According to the study of doping limits (r2SCAN+rVV10, against HSE06's band edges), SbAsTe3 [Pnma] has an upper limit of the Fermi level under n-type doping, measured down from the CBM of 0.358 eV and a p-type doping limit above the VBM of -0.14 eV.
According to DFT-r2SCAN, the (401) surface of α-PdBi2 [C2/m] has a vacuum work function of 4.11 eV.
At the r2SCAN+rVV10 level, monoclinic C2Te2F6 [P2_1/c] shows a shear modulus of elasticity of 5 GPa and a Young's modulus E of 12 GPa.
At the derived from r2SCAN, and from the RPA on the lowest face (on RPBE's orbitals, with r2SCAN's relaxation) level, orthorhombic LiYB [Cmcm] shows a Gb/γ_s with b the interatomic spacing and γ_s from the RPA of 10.8.
According to the study of adsorption in HSE06 (starting from r2SCAN's structures), the orthorhombic CaTa2O4 (010) surface [Pbcm] (remark: at this coverage) has an energy of hydrogen adsorption with the Heyd–Scuseria–Ernzerhof (HSE06) functional of 0.43 eV.
According to DFT-r2SCAN, orthorhombic Ni5RhIn3Pb3 [Pmm2] has a magnetic moment of 0.00 μB per atom.
According to DFT-r2SCAN, the orthorhombic LiGaS2 (110) surface (remark: may be polar) has a surface formation energy of 0.62 J m⁻².
At the DFT-r2SCAN level, orthorhombic Dy3GaO6 [Cmc2_1] shows an atomic volume of 13.2 Å^3/atom. As measured, it has a volume of 13.43 Å³/atom (diffraction).
At the r2SCAN, against HSE06's band edges level, interstitial Ca in Y3IrO6 [R-3] shows a donor CTL below the CB minimum of 2.72 eV, an acceptor level above the VBM of 1.13 eV and a trap depth of the deepest defect level, relative to the nearest band edge of 1.82 eV.
At the DFT-r2SCAN level, tetragonal TaPd3Pt4 [I4/mmm] shows a magnetic moment of 0.00 μB per atom.
According to r2SCAN+U, a neutral vacant O site in tetragonal SrTi2Nb2O6 [P4/mmm] has a change in net magnetic moment per vacancy of 1.11 μ_B.
At the DFT-r2SCAN level, the cubic ScRh2Sb (211) surface [Fm-3m] shows a surface formation energy of 1.17 J m⁻².